Calculated properties

formula	symmetry	system	experiment	functional	calculated band gap [eV]
PtNiAl<sub>3</sub>	P3m1	16 GPa	-	TPSS	0.00
VNbN<sub>2</sub>	P321	cell parameters taken from TaNbN<sub>2</sub>	-	r²SCAN	0.00
ordered GaHf<sub>0.5</sub>Zr<sub>0.5</sub>P<sub>2</sub>F	Imm2	2 GPa	-	PBE0	1.08
2H-MoTe2	P63/mmc	+1% biaxial strain in the (0001) plane	unstrained MoTe2 (2H (alpha), P63/mmc): band gap = 0.96 eV (77 K, scanning tunneling spectroscopy)	HSE06@PBE	1.02
fluorite-type stannic oxide	-	-	SnO2 (P42/mnm): band gap = 3.5 eV (n-type electrode)	GGA-PBE	0.16
alpha-LiAlO2	R-3m	+1.2% biaxial strain in the (0001) plane	-	HSE06@PBE	7.96
TaW2PtSe8	P-6m2	-	-	PBE+D3(BJ)	0.00
ordered MoS<sub>1.5</sub>Se<sub>0.5</sub>	P3m1	+3.6% [1-100] uniaxial strain, lateral dimensions fixed	MoS1.5Se0.5 (alloy, P63/mmc): optical gap = 1.79 eV (1 layer, photoluminescence)	GW (G0W0@PBE)	0.95
lutetium niobate	P-4m2	-	-	MS2	1.60
silver thioarsenite	C2/c	-	Ag3AsS3 (R3c): band gap = 2.0 eV (approximate)	HSE06@PBE	2.66
NbMo3S8	Imm2	-1% biaxial strain in the (001) plane	-	GFN1-xTB (tight binding)	0.00
ordered Mg<sub>0.5</sub>Cd<sub>0.25</sub>Zn<sub>0.25</sub>O	Amm2	-	-	HSE	2.97
In<sub>2</sub>MoO<sub>6</sub>	P4<sub>2</sub>/mnm	cell parameters taken from Ga<sub>2</sub>MoO<sub>6</sub>	-	GGA-PBE	1.44
rutile germania	P4<sub>2</sub>/mnm	-3% axial strain in the [001] direction	unstrained GeO2 (rutile, P42/mnm): band gap = 4.68 eV	revPBE	1.77
WTeMo<sub>2</sub>O<sub>12</sub>	P4	-	-	B3LYP	2.19
ordered GeTe<sub>0.5</sub>Se<sub>0.5</sub>	Pmc2<sub>1</sub>	-	-	LDA	0.36
ZrSiO4	Cmmm	-	ZrSiO4 (phase not stated): band gap = 6.5 eV	MS2	1.75
magnesium germanium nitride	P2<sub>1</sub>/c	(010) biaxial strain, ε = -1%	MgGeN2 (Pna21): band gap = 4.28 eV (film, optical transmittance)	revTPSS	2.52
CsPbClI<sub>2</sub>	Pmmm	-	-	HSE	3.04
cubic aluminium phosphide	-	cell parameters taken from GaP	unstrained AlP (F-43m): band gap = 2.45 eV (300 K, indirect)	GW (G0W0@PBE)	2.38
B6N5P	Cm	-2% biaxial strain in the (010) plane	-	r2SCAN+D3(BJ)-ATM	1.87
NbZnNa<sub>2</sub>O<sub>4</sub>	P-6m2	-	-	GGA-PBE	0.00
ordered Ge<sub>0.5</sub>Si<sub>0.5</sub>ZrO<sub>4</sub>	Cmmm	Cmm2 ordering, 80% unlike pairs	-	r2SCANh	2.77
Ge2CO2	I-4m2	-	-	r²SCAN	1.90
ordered Ge<sub>0.2</sub>Si<sub>0.8</sub>	R-3m	-	Ge0.2Si0.8 (alloy, amorphous): optical gap = 1.62 eV (film, hydrogenated (a-Si1-xGex:H), glow discharge)	GGA-PBE	0.36
Cd<sub>2</sub>Ge	Fm-3m	-	-	revTPSS	0.00
ordered ZnS<sub>0.5</sub>Se<sub>0.5</sub>	R3m	-	-	WC	1.33
WTi<sub>2</sub>VO<sub>8</sub>	C2/m	-	-	PW91	0.00
AgCu<sub>4</sub>	C2/m	(100) biaxial strain, ε = +1%	-	LDA	0.00
GeC<sub>2</sub>O<sub>6</sub>	C2	-	-	HSE06@PBE	6.19
InBN2	P3m1	-	-	HSE03	1.75
GeSc<sub>2</sub>Se<sub>2</sub>Te<sub>2</sub>	Imm2	-	-	GGA-PBE	0.21